[PBEsol+SOC] WCo2Al (Fm-3m, cubic): N(E) within ~0.2 eV of EF = 1.088 states/eV per atom, largest single-site spin moment (m_max) = 0.822 μB, largest absolute orbital contribution to an atom's magnetic moment = 0.065 μB
[AM05] CoLa2C2 (I4/mmm, tetragonal) (remark: doubtful: it includes the strain energy of another functional's geometry): formation energy per atom = 0.0 eV atom⁻¹
[PBEsol+DMFT] TiFe2Zn (P4/mmm, tetragonal): largest persistent d-electron local moment in the paramagnet = 1.017 μB, largest instantaneous d-electron local moment = 1.982 μB, quasiparticle mass enhancement 1/Z = 2.307
[DFT (r2SCAN)] BaCa2Zn2CdSn (R3m): elastic constant C33 = 34.89 GPa, elastic constant C44 = 18.99 GPa, Hill-averaged Poisson ratio = 0.258, longitudinal sound speed in the polycrystalline material = 3.453 km s⁻¹, polycrystalline transverse sound velocity = 1.971 km s⁻¹, Debye temperature from elastic constants = 211.9 K
[r2SCAN+rVV10] TiMo3S2Se4Te2 (P3m1, trigonal): N(E) within ~0.4 eV of EF = 0.223 states/eV per atom, spin polarization P close to the Fermi level = 25.14 %, largest single-site spin moment (m_max) = 0.840 μB
[DFT (r2SCAN)] Ca3AlNSb2 (Immm, orthorhombic): atomic volume = 23 Å3/atom
[DFT (PBEsol)] Ni3Ag2PtCu9 (Cm, monoclinic): net magnetization = 0.0 μB per atom
[PBEsol+U] OsNiF6 (R-3, rhombohedral): N(E) within ~0.2 eV of EF = 0.754 states/eV per atom, spin polarization P close to the Fermi level = -100 %, largest single-site spin moment (m_max) = 1.851 μB
[hybrid DFT (HSE06)] Mn5FeAu2N2 (I4/mmm, tetragonal): net magnetization = 2.2 μB per atom
[DFT (PBEsol)] LuB2C2 (P4/mbm, tetragonal): N(E) within ~0.2 eV of EF = 0.150 states/eV per atom
[DFT-LDA] MnPdSeS3 (Cm, monoclinic), uniaxial strain ε = +1.6% along [010]: computed band gap = 0.0 eV
[PET-OMat-S (machine-learned potential)] B2 VRu (Pm-3m): atomic volume = 14 Å3/atom [measured: volume 13.37 Å³/atom (diffraction)]
[mTASK] K2BaSnI6 (R3, rhombohedral), at 4 gigapascals: computed band gap = 3.9 eV
[hybrid DFT (HSE06)] UAuP2 (I4/mmm, tetragonal) (remark: doubtful: it includes the strain energy of another functional's geometry): formation energy per atom = -0.7 eV atom⁻¹
[DD-RSH-CAM] silicon(IV) oxide (SiO2) (P21/c, monoclinic): computed band gap = 11.0 eV [measured: SiO2 (phase not stated): band gap 8.8 eV (approximate value)]
[hybrid DFT (HSE06)] HgMg2S2Te (P3m1), +1% uniaxial strain along [0001]: atomic volume = 27 Å3/atom